Q: What does DFT (PBE) give for NaSb [P21/c] (+1.5% uniaxial strain along [100])?
A: The volume is 31 Å³ per atom.
In the lab, unstrained NaSb (P21/c) shows a volume of 29.80 Å³/atom (diffraction).